| Compound | Symmetry | System | Theory | Result | experiment |
|---|---|---|---|---|---|
| PdAl2 | Fm-3m | - | r2SCAN | a 5.900 Å; crystallographic density Dx 5.187 g/cm³; mean nearest-neighbour distance 2.555 Å; mean bond length at the Pd site for 8-fold coordination 2.555 Å | - |
| YbNi2As2 | I4/mmm | - | r2SCAN | a 4.006 Å; unit cell dimension c 9.903 Å; crystallographic density Dx 9.203 g/cm³; mean nearest-neighbour distance 2.488 Å; mean bond length at the Ni site for 4-fold coordination 2.332 Å | - |
| Hf2Ir3Ni3 | Pmmm | - | r2SCAN | a 3.853 Å; cell parameter along the b axis 3.869 Å; unit cell dimension c 7.561 Å; crystallographic density Dx 16.35 g/cm³; mean nearest-neighbour distance 2.690 Å; mean bond length at the Hf site for 12-fold coordination 2.711 Å | - |
| Ni3Si | Pm-3m | - | r2SCAN | a 3.466 Å; crystallographic density Dx 8.142 g/cm³; mean nearest-neighbour distance 2.451 Å; mean bond length at the Si site for 12-fold coordination 2.451 Å | a = 3.504 Å (Cu3Au type), density 7.905 g/cm³ (Cu3Au type) |
| Te2As2S | - | atomically thin sheet, bilayer, parallel stacking, Te over As | HSE06+D3 | a 3.865 Å; mean nearest-neighbour distance 2.734 Å; separation of the outermost nuclei along the surface normal 16.15 Å; centre-to-centre interlayer spacing 9.812 Å | - |
| SrInBi2 | P4/mmm | - | r2SCAN | a 5.045 Å; unit cell dimension c 4.920 Å; crystallographic density Dx 8.225 g/cm³; mean nearest-neighbour distance 3.524 Å; mean bond length at the In site for 12-fold coordination 3.538 Å | - |
| NaYbSe2 | P63/mmc | - | HSE06 | a 4.039 Å; unit cell dimension c 14.19 Å; crystallographic density Dx 5.863 g/cm³; mean nearest-neighbour distance 2.874 Å; mean bond length at the Na site for 6-fold coordination 3.056 Å | - |
| Mg2C3 | C2/m | - | r2SCAN | a 4.763 Å; cell parameter along the b axis 4.669 Å; unit cell dimension c 5.006 Å; crystallographic density Dx 2.604 g/cm³; mean nearest-neighbour distance 1.687 Å; cell angle beta (conventional cell) 104.2 degrees | a = 4.831, b = 4.7 Å (synchrotron powder X-ray diffraction, on the paper's own axes), density 2.58 g/cm³ (β, monoclinic) |
| Mg2Cd4S4TeSe | Cm | - | HSE06 | a 7.324 Å; cell parameter along the b axis 12.64 Å; unit cell dimension c 7.322 Å; crystallographic density Dx 4.326 g/cm³; mean nearest-neighbour distance 2.519 Å; cell angle beta (conventional cell) 109.3 degrees | - |
| GaSe | - | atomically thin sheet, two stacked monolayers, same orientation, selenium above deeper-lying selenium | HSE06+D3 | a 3.773 Å; mean nearest-neighbour distance 2.454 Å; separation of the outermost nuclei along the surface normal 12.92 Å; centre-to-centre interlayer spacing 8.175 Å | - |
| CrTi2HfN4 | Cm | - | PBEsol | a 9.800 Å; cell parameter along the b axis 3.032 Å; unit cell dimension c 5.260 Å; crystallographic density Dx 8.246 g/cm³; mean nearest-neighbour distance 2.042 Å; cell angle beta (conventional cell) 99.94 degrees | - |
| Ta2NbMo3 | C2/m | - | r2SCAN | a 10.22 Å; cell parameter along the b axis 3.211 Å; unit cell dimension c 6.485 Å; crystallographic density Dx 12.28 g/cm³; mean nearest-neighbour distance 2.752 Å; cell angle beta (conventional cell) 109.4 degrees | - |
| LiNbO3-type ZnGeO3 | R3c | - | r2SCAN | a 5.026 Å; unit cell dimension c 13.07 Å; crystallographic density Dx 6.483 g/cm³; mean nearest-neighbour distance 1.897 Å; mean bond length at the Ge site for 6-fold coordination 1.914 Å | - |
| Hf2FeIr | Fm-3m | - | PBEsol | a 6.367 Å; crystallographic density Dx 15.57 g/cm³; mean nearest-neighbour distance 2.757 Å; mean bond length at the Fe site for 8-fold coordination 2.757 Å | - |
| Po3Bi2 | - | atomically thin sheet, two stacked monolayers, same orientation, polonium above deeper-lying polonium | HSE06+D3 | a 4.463 Å; mean nearest-neighbour distance 3.166 Å; separation of the outermost nuclei along the surface normal 18.17 Å; centre-to-centre interlayer spacing 10.46 Å | - |
| Ba2Zn | I4/mmm | - | r2SCAN | a 4.150 Å; unit cell dimension c 15.21 Å; crystallographic density Dx 4.312 g/cm³; mean nearest-neighbour distance 3.500 Å; mean bond length at the Zn site for 8-fold coordination 3.500 Å | - |
| cubic CaSiO3 perovskite | Pm-3m | - | HSE06 | a 3.567 Å; crystallographic density Dx 4.249 g/cm³; mean nearest-neighbour distance 1.931 Å; mean bond length at the Si site for 6-fold coordination 1.784 Å | density 4.23 g/cm³ (perovskite, 298 K) |
| Zn2Sn2PBi2Sb | P1 | - | PBEsol | a 6.190 Å; cell parameter along the b axis 6.231 Å; unit cell dimension c 7.572 Å; crystallographic density Dx 6.516 g/cm³; mean nearest-neighbour distance 2.525 Å; mean bond length at the Sn site for 4-fold coordination 2.803 Å | - |
| ZnSbP | R3m | - | PBEsol | a 3.675 Å; unit cell dimension c 15.29 Å; crystallographic density Dx 6.078 g/cm³; mean nearest-neighbour distance 2.589 Å; mean bond length at the Zn site for 3-fold coordination 2.498 Å | - |
| LaKF4 | P4/mmm | - | PBEsol | a 4.049 Å; unit cell dimension c 6.153 Å; crystallographic density Dx 4.181 g/cm³; mean nearest-neighbour distance 2.463 Å; mean bond length at the La site for 8-fold coordination 2.420 Å | - |
| CuInBr4 | I-4 | - | HSE06 | a 6.165 Å; unit cell dimension c 11.10 Å; crystallographic density Dx 3.920 g/cm³; mean nearest-neighbour distance 2.489 Å; mean bond length at the In site for 4-fold coordination 2.533 Å | - |
| FeCl2 | - | atomically thin sheet | r2SCAN+rVV10 | a 3.496 Å; mean nearest-neighbour distance 2.452 Å; separation of the outermost nuclei along the surface normal 2.784 Å | - |
| GeSiC | I-4m2 | - | r2SCAN | a 3.383 Å; unit cell dimension c 14.66 Å; crystallographic density Dx 4.462 g/cm³; mean nearest-neighbour distance 2.033 Å; mean bond length at the Ge site for 4-fold coordination 2.155 Å | - |
| TlRbLi2Te2 | P4mm | - | PBEsol | a 4.773 Å; unit cell dimension c 7.879 Å; crystallographic density Dx 5.171 g/cm³; mean nearest-neighbour distance 3.005 Å; mean bond length at the Te site for 4-fold coordination 2.809 Å | - |